Simulation summary

WC run on omeiite (OsAs2) (Pnnm) finished: average volume per atom = 16.9 Å3/atom [experiment: volume 16.66 Å³/atom (298 K, diffraction)]
PET-OMAD-S+D3(BJ) (machine-learned potential) run on BaPbSn2O6 (#38), +0.5% (001) biaxial strain finished: strain-induced change in total energy = 0.639 meV per atom, mean in-plane stress σ∥ (positive = tensile) = 1.479 GPa
PBEsol run on MgZnS2 (P-4m2) finished: lowest zone-centre optic mode frequency (negative when imaginary) = 97.55 cm-1, mean clamped-ion dielectric constant = 5.021, isotropically averaged refractive index n(λ → ∞) = 2.241, birefringence (ne − no) = -0.034
PBE run on La2FeSnO6 (#225), at p = 10 GPa finished: average volume per atom = 12.5 Å3/atom
PET-OMAD-S (machine-learned potential) run on germanium (Ge) (#194) finished: lowest zone-centre optic mode frequency (negative when imaginary) = -48.47 cm-1
PBE run on PrCuO2 (#166), -1% strain applied along the [1-100] axis finished: net magnetization = 0.50 μB/atom
LDA run on NiHgF3 (Pm-3m), spins alternating (110) planes finished: average volume per atom = 11.9 Å3/atom
r2SCAN+D3(BJ) run on Hf3NbS8 (#10) finished: average volume per atom = 21.4 Å3/atom
PBE run on SnSi5C6 (#6) finished: formation enthalpy = -0.02 eV/atom
PET-OMat-S (machine-learned potential) run on MgNiO2 (#166) finished: lowest zone-centre optic mode frequency (negative when imaginary) = 225.8 cm-1
PBE run on ordered MgSn0.25Ge0.25Si0.5N2 (#1), +0.75% strain applied along the [100] axis finished: lattice parameter a = 5.204 Å, lattice parameter b = 5.537 Å, unit cell dimension c = 6.652 Å, ρ = 3.958 g/cc, mean nearest-neighbour (NN) spacing = 1.880 Å, minimum distance from Sn to its nearest neighbors = 2.034 Å
r2SCAN run on Zn2HfSnO6 (#146), +1.6% (10-10) biaxial strain (remark: doubtful) finished: hole effective mass mh* harmonically averaged over directions = 1.899 mₑ
MACE-MPA-0 (machine-learned potential) run on magnesium metasilicate (MgSiO3) (#161), +2.4% (0001) biaxial strain finished: strain-induced change in total energy = 16.21 meV per atom, mean in-plane stress σ∥ (positive = tensile) = 12.09 GPa
HSE06@PBE run on ordered Mg0.25Zn0.75O (#156), -2% strain applied along the [0001] axis finished: computed smallest direct gap = 2.927 eV [experiment: Mg0.25Zn0.75O (alloy, wurtzite, P63mc): band gap 3.8 eV (film, 300 K, optical absorption)]
GLLB-SC run on LiGeTaO5 (#15) (remark: doubtful) finished: hole effective mass mh* harmonically averaged over directions = 3.894 mₑ
PBEsol run on rutile-type tungsten(IV) oxide finished: average volume per atom = 11.0 Å3/atom [experiment: WO2 (P21/c): volume 11.09 Å³/atom (diffraction)]
rigid-ion Morse (force field) run on SnSiO4 (P21), -1.5% biaxial strain in the (010) plane (remark: doubtful: it relaxed to a cell whose proportions differ from the given one's by over 8%) finished: average volume per atom = 14.1 Å3/atom
HSE06@PBE run on Rb4Si2GeCS2 (#8), +0.8% strain applied along the [100] axis finished: computed bandgap = 1.62 eV
HSEsol run on YSc2InN4 (#119), -0.75% (001) biaxial strain finished: computed smallest direct gap = 1.763 eV
MACE-MPA-0 (machine-learned potential) run on LaSO (#64), +0.75% strain applied along the [100] axis finished: average volume per atom = 19.7 Å3/atom [experiment: unstrained LaSO (Cmce): volume 19.43 Å³/atom (diffraction)]
PBE+U run on CoB2O4F (#145) finished: net magnetization = 0.25 μB/atom
PET-OMAD-S (machine-learned potential) run on Nb2S3Se (P-6m2), P-6m2 order with 20% unlike pairs (remark: doubtful: it includes the strain energy of another functional's geometry) finished: E_rel (reference: P-6m2 ordering, 15% unlike pairs) = -3.205 meV per atom
MACE-MPA-0 (machine-learned potential) run on TiWCo4 (#216) finished: polycrystalline longitudinal sound velocity = 5.466 km/s, vt (polycrystal) = 2.763 km/s, Debye temperature ΘD from the average sound velocity = 400.4 K
PBEsol run on ordered NiGe0.125Si0.875 (#6), -1.5% (100) biaxial strain finished: average volume per atom = 11.8 Å3/atom
LDA run on BiTaP2Cl2 (#187) finished: formation enthalpy = -0.06 eV/atom
PBE run on MnFe6Co (#123), -1% (001) biaxial strain finished: net magnetization = 2.03 μB/atom
PBE+D3(BJ) run on alpha-quartz silicon dioxide (#152) finished: computed smallest direct gap = 7.057 eV [experiment: SiO2 (P42/mnm): optical gap 8.75 eV (single crystal, 290 K, optical absorption threshold)]
r2SCAN run on RbSn2AsBr2 (#187) (remark: without LO-TO splitting) finished: highest optical phonon frequency at Γ = 159 cm-1
PBEsol run on LiSbSe2 (#166) finished: computed bandgap = 0.52 eV
r2SCAN run on ordered Ga0.8Al0.2P0.2As0.8 (#8), +0.75% (001) biaxial strain finished: computed smallest direct gap = 1.433 eV
r2SCAN run on magnesium cobaltite (MgCo2O4) (#59), -1.2% (100) biaxial strain finished: strain-induced change in total energy = 3.349 meV per atom, mean in-plane stress σ∥ (positive = tensile) = -4.795 GPa
HSE06@PBE run on CaSrNF (#160), (0001)-plane biaxial strain: +1%, cell clamped out of plane finished: computed smallest direct gap = 2.905 eV